delafossite copper gallium oxide (R-3m, No. 166), uniaxial strain ε = +2.4% along [0001] by PET-OMat-S+D3(BJ) (machine-learned potential) => volume per atom 11.2 Å^3/atom; vs observed: unstrained CuGaO2 (R-3m): volume = 11.32 Å³/atom (diffraction)
6H-silicon carbide (P6<sub>3</sub>mc, No. 186), uniaxial strain ε = -1.5% along [0001] by PBE+D3(BJ) => electron band mass 0.44 m_e; vs observed: unstrained SiC (6H, P63mc): electron mass = 0.61 m_e
Ta<sub>3</sub>Ru<sub>2</sub>Al intermetallic (P4/mmm, No. 123) by r2SCAN (remark: without LO-TO splitting) => highest-frequency Γ mode without LO–TO splitting 291 cm-1
CuAu-ordered GaAlAs2 (P-4m2), -1.2% biaxial strain in the (110) plane by GFN1-xTB (tight binding) => volume per atom 22.6 Å^3/atom
NaLi<sub>2</sub>Sb (sodium lithium antimonide) (Fm-3m, No. 225) by SevenNet-l3i5 (machine-learned potential) => isotropic aggregate V<sub>P</sub> 3.573 km s⁻¹, aggregate shear-wave velocity V<sub>S</sub> 1.741 km s⁻¹, Debye temperature from elastic constants 214.4 K
rock-salt niobium carbide (Fm-3m, No. 225), pressure: 1.5 GPa by PBEsol => total EPC strength λ 0.791, electronic mean free path ℓ at 300 K 4.198 nm; vs observed: NbC (Fm-3m) at ambient pressure: electron–phonon coupling constant = 0.61
zinc-blende gallium antimonide (F-43m, No. 216), under uniaxial strain of -3% in the [001] direction, other dimensions fixed by PBE0 => computed E<sub>g</sub> 1.76 eV; vs observed: unstrained GaSb (ZnS type, F-43m): band gap = 0.7 eV (298 K)
MgZnSe<sub>2</sub> (magnesium zinc selenide) (R-3m, No. 166) by PBEsol => lattice parameter a 3.793 Å, c-axis lattice parameter 18.59 Å, D<sub>calc</sub> 5.326 g/cc, mean nearest-neighbor separation 2.664 Å, minimum first-shell coordination distance d<sub>min</sub> of Mg 2.721 Å, distance from magnesium to the furthest atom in its first coordination sphere 2.721 Å
MoP (P-6m2), at 4 GPa by PBEsol => volume per atom 13.9 Å^3/atom; vs observed: MoP (P-6m2) at ambient pressure: volume = 14.35 Å³/atom (diffraction)
B<sub>2</sub>NP (P-4m2, No. 115), biaxial ε<sub>∥</sub> = -1.5%, (001) plane by PBEsol => volume per atom 8.3 Å^3/atom
NbTa2 (P-3m1), on the lattice of NbMo2 by PBEsol => bulk resistivity at room temperature 13.5 μΩ·cm
beta-sodium azide, uniaxial strain ε = +2% along [0001] by PBEsol => m<sub>h</sub>* (harmonic average over directions) 2.259 m_e, strain energy E<sub>s</sub> 1.417 meV/atom, tension-positive uniaxial stress 1.595 GPa
Au<sub>3</sub>Pb intermetallic (Pm-3m, No. 221) by PBEsol => elastic modulus C<sub>44</sub> 5.32 GPa, Poisson's ratio ν<sub>H</sub> in the Hill approximation 0.473, isotropic aggregate V<sub>P</sub> 2.658 km s⁻¹, aggregate shear-wave velocity V<sub>S</sub> 0.599 km s⁻¹, Debye temperature from elastic constants 75.69 K
cubic perovskite cesium cadmium fluoride (Pm-3m, No. 221), biaxial ε<sub>∥</sub> = -1%, (001) plane by PBEsol (remark: without LO-TO splitting) => highest-frequency Γ mode without LO–TO splitting 402 cm-1
B3 aluminum phosphide by GW (G0W0@PBE) => computed E<sub>g</sub> 2.24 eV; vs observed: band gap = 2.45 eV (300 K)
Ga<sub>4</sub>P<sub>3</sub>As (P-4m2, No. 115) by GW (G0W0@PBEsol) => computed minimum direct band gap 1.971 eV